Simulation summary

PET-MAD-S 1.6 (machine-learned potential) predicts that Hg6PAs (P-6m2) (remark: doubtful: it includes the strain energy of another functional's geometry) has an enthalpy of formation of 0.38 eV per atom.
PBE+D3(BJ) predicts that CdGeIn<sub>2</sub>O<sub>4</sub> (P-3m1, no. 164) has an enthalpy of formation of -0.90 eV per atom.
LDA predicts that HgS<sub>2</sub>Sn (P-6m2, no. 187) has an enthalpy of formation of -0.14 eV per atom.
PBE predicts that CoH<sub>6</sub>MgSn<sub>2</sub> (Amm2, no. 38) has an enthalpy of formation of 0.26 eV per atom.
MS2 gives HfPPtZr (P2<sub>1</sub>/m, no. 11) (remark: doubtful: it includes the strain energy of another functional's geometry) an enthalpy of formation of -1.13 eV per atom.
revPBE gives Ga<sub>3</sub>InO<sub>6</sub> (R3, no. 146) an enthalpy of formation of -1.56 eV per atom.
LDA gives Ag<sub>2</sub>AlGaS<sub>4</sub> (I-4, no. 82) an enthalpy of formation of -0.75 eV per atom.
RPBE gives AlCuTe<sub>2</sub> (R3m, no. 160) (remark: doubtful: it includes the strain energy of another functional's geometry) an enthalpy of formation of -0.27 eV per atom.
Measurements on O2Zr (P21/c) find a formation enthalpy of -1100.6 kJ/mol (baddeleyite). PBE gives monoclinic O<sub>2</sub>Zr an enthalpy of formation of -3.44 eV per atom.
RPBE predicts that N<sub>2</sub>NbTa (P-6, no. 174) (remark: doubtful: it includes the strain energy of another functional's geometry) has an enthalpy of formation of -1.01 eV per atom.
LAK predicts that Mg<sub>3</sub>O<sub>7</sub>Zn<sub>4</sub> (R3m, no. 160) (R3m ordered phase, 29% dissimilar pairs) (remark: doubtful: it includes the strain energy of another functional's geometry) has an enthalpy of formation of -2.27 eV per atom.
PBE predicts that Ba3ZrHf2O9 (Cmmm) has an enthalpy of formation of -3.35 eV per atom.
In experiments on AuIn (phase not stated), the formation enthalpy is -10.8 kcal/mol (298.15 K). PBE predicts that AuIn (P4/mmm, no. 123) (remark: doubtful: it includes the strain energy of another functional's geometry) has an enthalpy of formation of -0.10 eV per atom.
PET-OMat-S (machine-learned potential) gives Co<sub>2</sub>Nb<sub>3</sub>NiSi<sub>3</sub> (P3m1, no. 156) an enthalpy of formation of -0.31 eV per atom.
As measured, AlLiO2 (P41212) has a formation enthalpy of -1190 kJ/mol (298 K, Kubaschewski's thermochemical tables). r²SCAN+D4 predicts that layered α-AlLiO<sub>2</sub> has an enthalpy of formation of -3.01 eV per atom.
r2SCAN predicts that Al<sub>2</sub>LaO<sub>6</sub>Sc (Imm2, no. 44) has an enthalpy of formation of -3.57 eV per atom.
SCAN gives IrLaSi<sub>3</sub> (I4mm, no. 107) (remark: doubtful: it includes the strain energy of another functional's geometry) an enthalpy of formation of -0.92 eV per atom.
rev-vdW-DF2 predicts that GeBiSbTe4 (R3m) has an enthalpy of formation of -0.14 eV per atom.
RPBE+D3 gives Ag<sub>7</sub>InSe<sub>4</sub> (C2/m, no. 12) (remark: doubtful: it includes the strain energy of another functional's geometry) an enthalpy of formation of -0.01 eV per atom.
Experimentally, LiNbO3 (rhombohedral, R3c) has a formation enthalpy of -1342 kJ/mol (powder, 298 K, oxide melt solution calorimetry with thermochemical cycle). PBEsol gives LiNbO3 (P4/mbm) an enthalpy of formation of -2.58 eV per atom.
rVV10 predicts that C<sub>2</sub>SiTi (Ima2, no. 46) (remark: doubtful: it includes the strain energy of another functional's geometry) has an enthalpy of formation of -0.09 eV per atom.
PBEsol predicts that BN<sub>6</sub>Sc<sub>2</sub>Y<sub>3</sub> (Cm, no. 8) has an enthalpy of formation of -1.47 eV per atom.
PBE+U gives Ag<sub>2</sub>MnO<sub>4</sub>Sn (Pc, no. 7) an enthalpy of formation of -1.28 eV per atom.
PBE predicts that Au<sub>3</sub>Cu<sub>3</sub>Ge<sub>2</sub>Li<sub>4</sub> (Cm, no. 8) has an enthalpy of formation of -0.25 eV per atom.
PBE gives HfO<sub>4</sub>W (Pc, no. 7) an enthalpy of formation of -2.57 eV per atom.
PBEsol gives AlAsInSb (R3m, no. 160) an enthalpy of formation of -0.13 eV per atom.
optB88-vdW gives S<sub>2</sub>Se<sub>3</sub>Te<sub>3</sub>Ti<sub>4</sub> (P3m1, no. 156) (remark: doubtful: it includes the strain energy of another functional's geometry) an enthalpy of formation of -0.96 eV per atom.
PBE+U predicts that MnO<sub>6</sub>Sr<sub>2</sub>Ti (Fm-3m, no. 225) has an enthalpy of formation of -3.03 eV per atom.
MACE-MPA-0 (machine-learned potential) gives CoNiSn<sub>2</sub> (Pmm2, no. 25) (remark: doubtful: it relaxed to a cell whose proportions differ from the given one's by over 8%) an enthalpy of formation of 0.04 eV per atom.
LDA gives Cd<sub>4</sub>S<sub>2</sub>SeTe (P4mm, no. 99) (remark: doubtful: it includes the strain energy of another functional's geometry) an enthalpy of formation of -0.38 eV per atom.
When AlCa2FeO5 (Ima2) is measured, the formation enthalpy is -5080 kJ/mol for Ca4Al2Fe2O10 (298 K). PBE+U gives brownmillerite AlCa<sub>2</sub>FeO<sub>5</sub> an enthalpy of formation of -2.96 eV per atom.
PET-MAD-S 1.6 (machine-learned potential) gives Pt4SSeTe6 (Pm) (remark: doubtful: it includes the strain energy of another functional's geometry) an enthalpy of formation of -0.32 eV per atom.